First-principles data

Within DFT-HSE06, CaLa2PtAl3Ge2 (Amm2) is found to have a calculated energy band gap of 0.00 eV. Within B3PW91, SnHgAgCuS4 (I-4, #82) ((001) in-plane biaxial strain of +2.25%, no out-of-plane cell relaxation) is found to have a calculated energy band gap of 0.92 eV. RbAlSi (P63/mmc) was studied in vdW-DF, where its calculated energy band gap equals 0.50 eV. CdAu2SiSe2Te2 (C2, #5) was studied in DFT-HSE06, where its calculated energy band gap equals 1.36 eV. Within DFT-HSE06, NbTe (P-6m2) is found to have a calculated energy band gap of 0.00 eV. Ru2SrGeP (I4mm, #107) was studied in PBEsol+DMFT, where its calculated energy band gap equals 0.00 eV. Within TASK, ZnMgSSe (Pmm2, #25) is found to have a calculated energy band gap of 3.81 eV. Within MS-PBEl, NbS (Cmcm, #63) is found to have a calculated energy band gap of 0.00 eV. GaV3 (Pm-3n, #223) (in the unit cell of Nb3Ga) was studied in DFT-r2SCAN, where its calculated energy band gap equals 0.00 eV. In experiments on unstrained GaV3 (β, Cr3Si type, Pm-3n), the band gap is 0 eV (a metal, no gap). Within DFT-r2SCAN, PdTa2Si2 (Immm, #71) is found to have a calculated energy band gap of 0.00 eV. SnLa3 (I4/mmm, #139) was studied in DFT-HSE06, where its calculated energy band gap equals 0.00 eV. Within BEEF-vdW, InPdHf4 (P2/m, #10) is found to have a calculated energy band gap of 0.00 eV. PdY (Cmcm, #63) (ε_[010] = +1.2%, uniaxial) was studied in DFT-HSE06, where its calculated energy band gap equals 0.00 eV. Li2H6PtO6 (P-3) was studied in DFT-r2SCAN, where its calculated energy band gap equals 3.13 eV. Within WC, SnCdK2S4 (C2, #5) is found to have a calculated energy band gap of 1.88 eV. As measured, SnCdK2S4 (monoclinic) has a band gap of 2.2 eV. Within RS-DDH, LiCsGeF6 (P312, #149) is found to have a calculated energy band gap of 11.81 eV. Within r²SCAN0, HgCdSTe (Pmm2, #25) is found to have a calculated energy band gap of 1.46 eV. Within vdW-DF-C09, NiPtSi (P3m1, #156) (ε_[1-100] = +3.6%, uniaxial) (remark: doubtful: it relaxed to a cell whose proportions differ from the given one's by over 8%) is found to have a calculated energy band gap of 0.00 eV. In the lab, unstrained NiPtSi (P-62m) shows a band gap of 0 eV (metallic, no gap). AsP3Te6 (Cm, #8) was studied in rVV10, where its calculated energy band gap equals 0.20 eV. Within HISS, Ni2PdVGe2 (P4mm, #99) (pressure: 5 GPa) is found to have a calculated energy band gap of 0.00 eV. Within PBE0-1/3, 10H-SiC (P3m1, #156) (ε_[0001] = +0.5%, uniaxial) is found to have a calculated energy band gap of 4.23 eV. In the lab, unstrained SiC (phase not stated) shows a band gap of 2.3 eV (298 K, one of two polymorphs). Within HSE03, TiNH (F-43m, #216) is found to have a calculated energy band gap of 1.11 eV. SnS2 (Fd-3m) (-2.4% uniaxial strain along [001]) was studied in DFT-HSE06, where its calculated energy band gap equals 2.02 eV. Measurements on unstrained SnS2 (P-3m1) find a band gap of 2.28 eV (single crystal, XPS and inverse photoemission). Sr2LaTaO6 (C2/m) (on the lattice of Ba2LaTaO6) was studied in DFT-HSE06, where its calculated energy band gap equals 5.05 eV.